{"compound": "Ti2NbTaN4", "space_group": "Cmmm, No. 65", "method": "DFT (r2SCAN)", "density of states within about 0.2 eV of the Fermi level [states/eV per atom]": 0.417}
{"compound": "ZnCu", "space_group": "Pmma, No. 51", "system": "lattice fixed to that of AlCu", "method": "DFT (LDA)", "remark": "doubtful", "mean Fermi velocity [10⁵ m/s]": 10.38}
{"compound": "antifluorite lithium telluride", "system": "+2.4% [111] uniaxial strain", "method": "DFT-PBEsol", "remark": "without LO-TO splitting", "highest zone-center phonon [cm-1]": 304}
{"compound": "zirconium (Zr)", "space_group": "Fm-3m, No. 225", "measured": "Zr (hcp, P63/mmc): electron–phonon coupling constant 0.41 (by McMillan's formula, Coulomb pseudopotential taken as 0.13)", "method": "DFT (r2SCAN)", "electron-phonon coupling constant λ": 1.313, "electrons' mean free path at 300 K [nm]": 1.921}
{"compound": "ZrTaCN", "space_group": "P4/mmm", "method": "DFT-PBEsol", "remark": "without LO-TO splitting", "highest zone-center phonon [cm-1]": 611}
{"compound": "Al2NbRu3", "space_group": "P4/mmm, No. 123", "method": "DFT-PBE", "remark": "doubtful: it includes the strain energy of another functional's geometry", "formation energy [eV/atom]": -0.60}
{"compound": "In2SbP", "space_group": "P-4m2", "method": "WC", "theoretical band gap [eV]": 0.00}
{"compound": "ScInN2", "space_group": "R3m", "system": "at 5 GPa", "method": "r2SCAN+rVV10", "volume [Å³/atom]": 14.5}
{"compound": "B1 lead sulfide", "system": "+3.6% equibiaxial strain in (001), other strain components zero", "method": "DFT-PBE", "energy relative to the unstrained cell [meV/atom]": 26.82, "mean in-plane stress, positive in tension [GPa]": 4.010}
{"compound": "Ag3In", "space_group": "Pmm2, No. 25", "method": "DFT (r2SCAN)", "density of states within about 0.2 eV of the Fermi level [states/eV per atom]": 0.277}
{"compound": "B2 IrAl", "space_group": "Pm-3m, No. 221", "system": "at 5 GPa", "method": "DFT-PBE", "volume [Å³/atom]": 13.4}
{"compound": "perovskite potassium magnesium hydride", "system": "-2.25% [111] uniaxial strain", "method": "DFT-PBEsol", "longitudinal speed of sound in a polycrystal [km/s]": 6.954, "transverse speed of sound in a polycrystal [km/s]": 4.439, "elastic Debye temperature [K]": 629.4}
{"compound": "antiperovskite La3InN", "space_group": "Pm-3m", "method": "DFT (r2SCAN)", "electron-phonon coupling constant λ": 0.329, "electrons' mean free path at 300 K [nm]": 6.705}
{"compound": "Al4Sb3As", "space_group": "P-43m, No. 215", "method": "PET-OMAD-S (machine-learned potential)", "formation energy [eV/atom]": -0.18}
{"compound": "ZnTe", "space_group": "F-43m", "system": "-3.6% biaxial strain in the (001) plane, other dimensions held", "measured": "unstrained ZnTe (F-43m): electron mass 0.13 m_e", "method": "revPBE+D3(BJ)", "electron effective mass [m_e]": 0.11}
{"compound": "c-boron nitride", "system": "+1.2% [110] uniaxial strain", "method": "WC", "electron effective mass [m_e]": 0.38}